[DFT-LDA] InFeO3 (P63/mmc): volume = 10.8 Å³ per atom [observed: volume = 11.67 Å³/atom (296 K, diffraction)]
[GGA-PBE] Fe5Mn3 (Im-3m, No. 229): energy of formation = 0.09 eV per atom
[GGA-PBE] alpha-Ta2C, -1.2% (0001) biaxial strain: density of states at the Fermi level = 0.240 states/eV per atom
[vdW-DF-C09] Mg2SnGeO6 (R3, No. 146), ε_[1-100] = -0.8%, uniaxial: mean electron mass = 0.30 electron masses